Task: estimate the SCAN result for Si substituting for N (Si_N) (site 1 of 7) in rhombohedral AlGa₆N₇ (space group R3m) (4.76% Si-doped) (remark: doubtful: the moment doesn't fit the electron count, so bands are partly filled on this k-mesh).
Answer: calculated widest gap near the Fermi level 0.574 eV and calculated gap between filled and empty levels 0.000 eV

Q: What does r²SCAN give for Ge substituting for Bi (Ge_Bi) in rhombohedral Bi₆O₁₂Te (space group R-3) (16.7% Ge-doped)?
A: The calculated widest gap near the Fermi level is 1.203 eV and the calculated gap between filled and empty levels is 1.203 eV.

Task: estimate the HSE06 result for Cu substituting for Sn (Cu_Sn) in chalcopyrite-type P₂SnZn (substituted fraction x = 1/8).
Answer: calculated widest gap near the Fermi level 1.419 eV and calculated gap between filled and empty levels 0.000 eV
In experiments on P2SnZn (chalcopyrite, I-42d), the band gap is 1.45 eV (300 K, direct, undoped).

Task: estimate the r2SCAN+rVV10 result for Se substituting for S (Se_S) in CdI2-type S₂Si (substituted fraction x = 1/36).
Answer: calculated widest gap near the Fermi level 1.571 eV and calculated gap between filled and empty levels 1.571 eV

Q: What does SOGGA give for O substituting for F (O_F) in cubic CaF₆Ti (space group Fm-3m) (substituted fraction x = 1/24)?
A: The calculated widest gap near the Fermi level is 3.281 eV and the calculated gap between filled and empty levels is 0.000 eV.

Q: What does LDA give for WMo3Se8 (space group Imm2)?
A: The calculated widest gap near the Fermi level is 0.873 eV and the calculated gap between filled and empty levels is 0.873 eV.

Q: What does r2SCAN+D3(BJ)-ATM give for Ga substituting for Cd (Ga_Cd) in orthorhombic CdO₆Pt₃ (space group Cmmm) (substituted fraction x = 1/4) (remark: doubtful: the moment doesn't fit the electron count, so bands are partly filled on this k-mesh)?
A: The calculated widest gap near the Fermi level is 0.327 eV and the calculated gap between filled and empty levels is 0.000 eV.

Q: What does HSE06 give for triclinic ordered InP₀.₅Sb₀.₅ (space group P1)?
A: The calculated widest gap near the Fermi level is 0.545 eV and the calculated gap between filled and empty levels is 0.545 eV.

Q: What does r²SCAN give for a neutral Rb vacancy (V_Rb) in trigonal Ag₃RbTe₂ (space group P-3m1) (36 atoms per supercell)?
A: The calculated widest gap near the Fermi level is 1.963 eV and the calculated gap between filled and empty levels is 0.000 eV.

Task: estimate the HISS+SOC result for a neutral In antisite on the Cu site (In_Cu) in tetragonal CuInSe₄Si (space group I-4) (35 atoms per supercell).
Answer: calculated widest gap near the Fermi level 1.382 eV and calculated gap between filled and empty levels 1.282 eV

Q: What does HSE06 give for a neutral Si antisite on the Hf site (Si_Hf) in tetragonal HfO₄Si (space group I4₁/amd) (36 atoms per supercell)?
A: The calculated widest gap near the Fermi level is 5.231 eV and the calculated gap between filled and empty levels is 5.231 eV.
As measured, undoped HfO4Si (amorphous) has a band gap of 6.0 eV.

Task: estimate the r²SCAN result for orthorhombic As₂Ga₇PSb₄ (space group Imm2).
Answer: calculated widest gap near the Fermi level 0.458 eV and calculated gap between filled and empty levels 0.458 eV

Q: What does HISS give for wolframite-type GaO₄Ta?
A: The calculated widest gap near the Fermi level is 6.137 eV and the calculated gap between filled and empty levels is 6.137 eV.
In experiments on it, the band gap is 4.61 eV (powder, diffuse reflectance).

Task: estimate the HSE06 result for Ge substituting for Si in MgSnSi2O7 (space group C2) (1 in 6).
Answer: calculated widest gap near the Fermi level 5.265 eV and calculated gap between filled and empty levels 5.265 eV

Task: estimate the revTPSS result for Sb substituting for Ti in ramsdellite TiO2 (space group Pnma) (25% Sb).
Answer: calculated widest gap near the Fermi level 2.279 eV and calculated gap between filled and empty levels 0.000 eV
As measured, undoped TiO2 (phase not stated) has a band gap of 3.2 eV (bulk).

Task: estimate the optB88-vdW result for W substituting for Mo (W_Mo) in orthorhombic MoO₆TeZn (space group P2₁2₁2) (substituted fraction x = 1/4).
Answer: calculated widest gap near the Fermi level 3.038 eV and calculated gap between filled and empty levels 3.038 eV

Task: estimate the HSE06 result for Hf substituting for Ti (Hf_Ti) in geikielite (MgO₃Ti) (space group R-3) (7.14% Hf-doped).
Answer: calculated widest gap near the Fermi level 5.354 eV and calculated gap between filled and empty levels 5.354 eV
In experiments on undoped MgO3Ti (R-3), the band gap is 3.7 eV (298 K).

Q: What does HSEsol give for a neutral In vacancy (V_In) (site 1 of 4) in monoclinic ordered In₂S₁.₅Se₁.₅ (space group Cm) (30 atoms per supercell)?
A: The calculated widest gap near the Fermi level is 0.881 eV, the calculated gap between filled and empty levels is 0.881 eV, the net spin moment of the cell is 1 μB and the largest spin moment on one atom is 0.367 μB.

Q: What does r²SCAN give for Sr substituting for Y (Sr_Y) in rhombohedral C₃N₆Y₂ (space group R-3c) (substituted fraction x = 1/8)?
A: The calculated widest gap near the Fermi level is 4.266 eV and the calculated gap between filled and empty levels is 0.000 eV.

Q: What does HLE16 give for Si substituting for Ag (Si_Ag) in chalcopyrite AgInS₂ (space group I-42d) (substituted fraction x = 1/10)?
A: The calculated widest gap near the Fermi level is 1.369 eV and the calculated gap between filled and empty levels is 0.000 eV.
Experiment gives undoped AgInS2 (chalcopyrite, I-42d) a band gap of 1.9 eV.

Q: What does HSE06 give for rhombohedral BiFeO₃ (space group R3c)?
A: The calculated widest gap near the Fermi level is 3.333 eV, the calculated gap between filled and empty levels is 3.333 eV and the largest spin moment on one atom is 4.051 μB.
Experiment gives BiFeO3 (R3c) an ordered moment of 3.8 μB (for Fe, approximate).

Task: estimate the HSE06 result for Ge substituting for Se in chalcopyrite AgGaSe2 (space group I-42d) (1 in 16).
Answer: calculated widest gap near the Fermi level 0.940 eV and calculated gap between filled and empty levels 0.940 eV
In the lab, undoped AgGaSe2 (I-42d) shows a band gap of 1.8 eV.

Q: What does r²SCAN give for Br substituting for As in chalcopyrite ZnGeAs2 (1 in 16)?
A: The calculated widest gap near the Fermi level is 0.445 eV and the calculated gap between filled and empty levels is 0.445 eV.
When undoped ZnGeAs2 (chalcopyrite, I-42d) is measured, the band gap is 1.15 eV (300 K).

Q: What does WC give for Au substituting for vanadium (Au_V) in orthorhombic SeV (space group Cmcm) (substituted fraction x = 1/16) (remark: doubtful: the moment doesn't fit the electron count, so bands are partly filled on this k-mesh)?
A: The calculated widest gap near the Fermi level is 0.339 eV and the calculated gap between filled and empty levels is 0.000 eV.